Calculated properties

Mn2CuAl in Pmmm (applied [010]–[100] shear of +0.75%) was studied in PBE+rVV10L, where its magnetization M equals 1.35 μ_B/atom. KLaZrTiO6 in I-4 (+3% biaxial strain parallel to (001), zero out-of-plane strain) was studied in DFT-PBEsol, where its calculated smallest direct gap equals 2.399 eV. LuBiSc2O6 in R32 was studied in DFT-r2SCAN, where its hole eff. mass (directional harmonic avg.) equals 2.941 m_e. Experiment gives GeO2 (quartz type, P3121) a formation enthalpy of -131.7 kcal/mol. cristobalite-type GeO2 in P41212 was studied in DFT-PBEsol, where its E_f equals -1.65 eV/atom. Cr2VWMn4 in R-3m (+0.75% biaxial strain in the (0001) plane) was studied in PET-OMAD-S (machine-learned potential), where its mean atomic volume equals 11.6 Å^3/atom. Na2Mn2AsSb in P4mm (-0.75% biaxial strain in the (001) plane) was studied in PET-OMat-S (machine-learned potential) (remark: doubtful: it relaxed to a cell whose proportions differ from the given one's by over 8%), where its mean atomic volume equals 20.2 Å^3/atom. Within DFT-PBEsol, HfZrW2Mo2 in Imm2 is found to have a mean density of states in a window of roughly ±0.2 eV centred on EF of 0.488 states/eV per atom. TaNb2N3 in C2/m was studied in r²SCAN+rVV10, where its mean density of states in a window of roughly ±0.4 eV centred on EF equals 0.166 states/eV per atom. CsSnI3 in Pm-3m (same cell size and shape as CsGeI3) was studied in DFT-HSE06, where its calculated bandgap equals 0.00 eV. Ga3Sc2AlPN5 in P3 (+4.5% biaxial strain in the (11-20) plane) was studied in GW (G0W0@PBE), where its calculated bandgap equals 2.98 eV. CdPbSSe in Pmm2 was studied in DFT-PBEsol (remark: without LO-TO splitting), where its top zone-centre optical mode equals 234 1/cm. Within PET-OMat-S (machine-learned potential), TiTaCo2Si2 in P21/m is found to have an E_f of -0.76 eV/atom. Within optB86b-vdW, CaPdCoP2 in I-4m2 is found to have a magnetization M of 0.00 μ_B/atom. PbSi2CGe2 in P3m1 was studied in LAK (remark: doubtful: the cells may differ in a second way, such as a distortion that only some of them made, so their differences needn't come from the stated change), where its mean density of states in a window of roughly ±0.2 eV centred on EF equals 0.281 states/eV per atom. Within DFT-PBE, SrPbTi2O6 in P4/mmm ([001] axis strained uniaxially by -3%) is found to have a mean atomic volume of 12.2 Å^3/atom. orthorhombic Ti3Sn ([010] axis strained uniaxially by -1%) was studied in DFT-r2SCAN, where its mean density of states in a window of roughly ±0.2 eV centred on EF equals 0.876 states/eV per atom, its E_strained − E_unstrained equals 1.020 meV per atom and its uniaxial stress σ (positive in tension) equals -1.323 GPa. Within DFT-PBEsol, Zr3HfO8 in Amm2 (-1.5% equibiaxial strain in (001)) is found to have a unit-cell edge length a of 3.526 angstrom, a cell parameter along the b axis of 7.050 angstrom, a unit-cell edge length c of 10.40 angstrom, a density ρ of 7.453 g/cm3, a mean NN distance of 2.056 angstrom and a shortest O nearest-neighbour distance of 2.046 angstrom. ScSn2BiO6 in Imm2 (at 4 GPa) was studied in MACE-MPA-0+D3(BJ) (machine-learned potential), where its mean atomic volume equals 14.5 Å^3/atom. Measurements on BaTiO3 (Amm2) find a highest zone-centre phonon of 532 cm⁻¹ (Raman scattering). Within DFT-PBEsol, orthorhombic BaTiO3 (remark: without LO-TO splitting) is found to have a top zone-centre optical mode of 520 1/cm. Within GLLB-SC, ScAlN2 in P4/mmm (-2.4% equibiaxial strain in (100)) is found to have a calculated bandgap of 1.97 eV. LiFeNbO4 in Imma (spins ferromagnetic) was studied in DFT-PBE, where its mean atomic volume equals 11.5 Å^3/atom. A sheet of GeSb2S4 (-1% biaxial strain in its plane) was studied in DFT (LDA) (remark: doubtful), where its electron affinity χ equals 6.01 eV. LuScO3 in P3m1 was studied in r²SCAN+rVV10, where its calculated bandgap equals 4.08 eV. Within DFT-PBE, ErPrCo6 in R3m is found to have an E_f of -0.09 eV/atom. Within PET-OMat-S (machine-learned potential), LiFeC2O6 in R32 (-1.5% uniaxial strain along [0001]) is found to have an E_strained − E_unstrained of 0.860 meV per atom and a uniaxial stress σ (positive in tension) of -1.864 GPa. Within PBE+U, CoNi3Mn4O12 in C2/m is found to have a mean atomic volume of 9.7 Å^3/atom. Na3FeO4 in Pmn21 (+1.6% biaxial strain parallel to (001), zero out-of-plane strain) was studied in LDA+U, where its magnetization M equals 0.38 μ_B/atom. V7Cr3Si6 in P-62m was studied in DFT-PBE, where its mean atomic volume equals 13.0 Å^3/atom. Cs2ClBr in P4/mmm (+1.5% biaxial strain in the (001) plane) was studied in DFT-PBEsol, where its hole eff. mass (directional harmonic avg.) equals 1.028 m_e, its E_strained − E_unstrained equals 1.847 meV per atom and its average in-plane stress (σxx + σyy)/2 (tensile > 0) equals 0.548 GPa. Within DFT (LDA), InS in R3m is found to have a minimum optical phonon frequency ω_min at the Γ point (imaginary modes negative) of 46.65 1/cm. GdNiAl4 in Cmcm was studied in PBE+U, where its magnetization M equals 0.00 μ_B/atom. Within rSCAN, HfTa2C3 in I4/mmm is found to have a mean density of states in a window of roughly ±0.4 eV centred on EF of 0.268 states/eV per atom.